When neutral interstitial fluorine in SrCaCr2O8 (I-4m2, #119) (36-atom cell, from the pure elements) is calculated with HSE, the formation energy E_f is 0.41 eV.

When Ge substituting for As in HfZrAs2S2 (C2) (1 in 10) is calculated with r²SCAN+SOC (remark: doubtful: it includes the strain energy of another functional's geometry), the ΔE_sub is 1.11 eV.

When Al substituting for Ge (site 5 of 5) in Ge5Si (P-1) (1 in 20) is calculated with HSE (remark: doubtful: it includes the strain energy of another functional's geometry), the ΔE_sub is 0.63 eV.

When the (11-20) surface of AgMnSe2 (R3m) (7.3 Å film) is calculated with optPBE-vdW (remark: not the ground state), the WF is 5.02 eV.

When Ta3NbS8 (R3m, #160) is calculated with PET-OMat-S (machine-learned potential) (remark: doubtful: it includes the strain energy of another functional's geometry), the mixing enthalpy with respect to R3m TaS2 and R3m NbS2 is 0.571 meV per atom.

We ran GGA-PBEsol on the Mn2FePtNi2 (110) surface (P4mm, #99) (3.8 Å film) and found that its WF is 4.70 eV.

We ran HISS on the (001) surface of LiO2 (Pa-3) (9.6 Å film) (remark: doubtful: it includes the strain energy of another functional's geometry) and found that its surface energy is -2.08 J/m2.

We ran r²SCAN on the NbRh5 (100) surface (Cmmm, #65) (7.7 Å film) and found that its surface energy is 2.79 J/m2.

We ran GGA-PBEsol on the (010) facet of strontium metasilicate (SrSiO3) (Pna21, #33) (11.3 Å film) and found that its VBM depth below vacuum is 5.57 eV.

We ran mBEEF on Pd substituting for Si (site 3 of 3) in 6H-SiC (P63mc) (1 in 24) (remark: doubtful) and found that its calculated max. energy gap near E_F is 0.482 eV. In the lab, undoped SiC (6H, P63mc) shows a band gap of 3.0 eV (300 K).

We ran HSE on neutral antisite gallium on the carbon sublattice in Hf2GaC (R3m, #160) (28-atom cell, from the pure elements) (remark: doubtful: it includes the strain energy of another functional's geometry) and found that its formation energy E_f is 4.89 eV.

When ZrSnS4 (Cm, #8) is calculated with HSE06+D3(BJ), the calculated electronic band gap is 0.95 eV.

When Sr3Zn3CdIn2Ga6 (C2, #5) is calculated with GGA-PBEsol, the mean atomic volume is 21.4 Å³ per atom.

When SnS2 (Fd-3m) is calculated with HSE12s, the calculated max. energy gap near E_F is 2.192 eV and the calculated gap between the highest occupied and lowest unoccupied levels is 2.192 eV. When SnS2 (P-3m1) is measured, the band gap is 2.34 eV (indirect absorption edge at 5-300 K).

When LaFeCuAl5 (C2, #5) is calculated with HSE, the density of electronic states g(E) within roughly 0.4 eV on either side of the Fermi level is 0.375 states/eV per atom.

We ran GGA-PBEsol on BaPd2SnSb (P21/m) and found that its mean atomic volume is 23.6 Å³ per atom.

When the Pt2Au2Cu3 (010) surface (P-1, #2) (10.7 Å film) is calculated with vdW-DF3-opt1 (remark: doubtful: it includes the strain energy of another functional's geometry), the surface energy is 1.62 J/m2.

When silicon on the germanium site in orthorhombic copper germanium selenide (Imm2, #44) (1 in 5) is calculated with r²SCAN, the density of electronic states g(E) within roughly 0.4 eV on either side of the Fermi level is 0.175 states/eV per atom.

We ran GGA-PBEsol on a (10-10) film of HfAgZn (about 13 Å thick (on the ordered crystal's own axes), with Au for the outermost Ag) and found that its WF is 4.26 eV.

When a neutral Si interstitial in CaLaGaSi (Amm2) (28-atom cell) is calculated with GGA-PBEsol, the density of electronic states g(E) within roughly 0.4 eV on either side of the Fermi level is 0.549 states/eV per atom.

We ran r²SCAN+D3(BJ) on H substituting for O in AgNCO (P21/m) (1 in 8) and found that its calculated max. energy gap near E_F is 1.758 eV and its calculated gap between the highest occupied and lowest unoccupied levels is 0.000 eV.

We ran GGA-PBEsol on the Pt4PdNi5 (101) surface (P4/mmm, #123) (10.6 Å film) and found that its calculated electronic band gap is 0.00 eV.

We ran DFT-LDA on a sheet of NbMoSe4 (C2/m, #12) (2 layers) and found that its WF is 5.83 eV.

When cobalt(III) selenide (Co2Se3) (R-3c, #167) is calculated with HSE, the calculated electronic band gap is 0.00 eV.